Computed values

With RS-DDH, we obtain for Mg5ZnO6 (P4/mmm) (+2% (001) biaxial strain) a computed energy gap of 5.69 eV.
Calculations on rock-salt CdSe (biaxially strained by +2% in the (001) plane, cell otherwise fixed) with HSE12 (remark: doubtful) yield a computed energy gap of 0.75 eV. Experiment gives unstrained CdSe (hexagonal, P63mc) a band gap of 1.7 eV.
Calculations on ordered Sc0.25Al0.75N (Pm) with r2SCAN meta-GGA yield a computed energy gap of 4.15 eV.
With HISS, we obtain for Ti4CoP (I422) a computed energy gap of 0.00 eV.
Calculations on BeZnTe2 (R3m) (+4.5% (0001) biaxial strain) with HSE06 hybrid DFT yield a computed energy gap of 2.40 eV.
Calculations on In2SMoO8 (Cmmm) with HSE06 hybrid DFT yield a computed energy gap of 1.80 eV.
With r²SCAN+D3(BJ), we obtain for ordered CdSe0.8Te0.2 (R3m) a computed energy gap of 0.45 eV. As measured, CdSe0.8Te0.2 (alloy, P63mc) has a band gap of 1.56 eV (film, optical absorption).
Calculations on orthorhombic LaTaO4 with SG4 yield a computed energy gap of 3.34 eV.
Calculations on Al4LaY (F-43m) with HSEsol yield a computed energy gap of 0.00 eV.
With PBE0, we obtain for AuNCO (Cmcm) (cell parameters taken from AgNCO) a computed energy gap of 2.36 eV.
Calculations on ordered Mg0.125Cd0.25Zn0.625S (P3m1) (cell parameters taken from MgCd2Zn5Se8) with SCAN0 yield a computed energy gap of 3.26 eV.
Calculations on Ca2Au (Cmce) with BLYP yield a computed energy gap of 0.00 eV.
Calculations on Li2CaMgBrCl5 (P1) with HSE06 hybrid DFT yield a computed energy gap of 6.48 eV.
With DFT (PBEsol), we obtain for Ti2ZnSb3 (P-4m2) a computed energy gap of 0.00 eV.
Calculations on La6P4SeS (C2/m) with DFT (PBEsol) yield a computed energy gap of 0.00 eV.
Calculations on BaGeAs2O8 (C2/m) (-1% (001) biaxial strain) with evGW@r²SCAN yield a computed energy gap of 6.96 eV.
Calculations on MnNiSe2 (P-4m2) with r²SCAN+rVV10 (remark: doubtful: it relaxed to a cell whose proportions differ from the given one's by over 8%) yield a computed energy gap of 0.00 eV.
With HLE16, we obtain for ordered Cd0.2Zn0.8S0.2Te0.8 (I-4) a computed energy gap of 2.00 eV.
With optB88-vdW, we obtain for TiZr2S3Se3 (P3m1) a computed energy gap of 0.25 eV.
Calculations on ordered Sn0.25Si0.75 (Imm2) (-0.8% axial strain in the [001] direction) with optB88-vdW yield a computed energy gap of 0.34 eV.
Calculations on ZnS (P6222) with GW (G₀W₀@r²SCAN) yield a computed energy gap of 2.63 eV. When ZnS (zincblende, F-43m) is measured, the band gap is 3.66 eV (300 K).
With DFT (PBEsol), we obtain for Cu4Sn (I4/m) a computed energy gap of 0.00 eV.
With r²SCAN+D3(BJ), we obtain for 1T-SnS2 a computed energy gap of 1.75 eV. In experiments on it, the band gap is 2.2 eV (n-type).
Calculations on NOCl (P21/c) (pressurized to 6 GPa) with HSE06+D3(BJ) (remark: doubtful: it relaxed to a cell whose proportions differ from the given one's by over 8%) yield a computed energy gap of 3.04 eV.
With DFT (PBEsol), we obtain for Fe2SnGe (Fm-3m) (on the lattice of Fe2AlGe) a computed energy gap of 0.00 eV.
With HSE06 hybrid DFT, we obtain for MoNi2Zn (P4/mmm) a computed energy gap of 0.00 eV.
Calculations on wurtzite BeS (-0.75% (11-20) biaxial strain) with HSE06 hybrid DFT yield a computed energy gap of 4.61 eV. In experiments on unstrained BeS (F-43m), the band gap is 5.5 eV.
Calculations on CsRb2InI6 (R3) with GW (G₀W₀@HSE06) yield a computed energy gap of 4.18 eV.
With PBEsol+D3(BJ)+U, we obtain for Zn2PN3 (Cmc21) (-2% (010) biaxial strain) a computed energy gap of 3.21 eV. Measurements on unstrained Zn2PN3 (Cmc21) find a band gap of 3.8 eV (powder, 295 K, diffuse reflectance).
Calculations on YAlO3 (Pnma) (+2.4% uniaxial strain along [100], other dimensions held) with r2SCAN meta-GGA yield a computed energy gap of 6.21 eV.
With r2SCAN meta-GGA, we obtain for Nb2MoRu4Cu (P4/mmm) a computed energy gap of 0.00 eV.
Calculations on Mn2FeSi (F-43m) with HSE06 hybrid DFT (remark: not the ground state) yield a computed energy gap of 0.00 eV.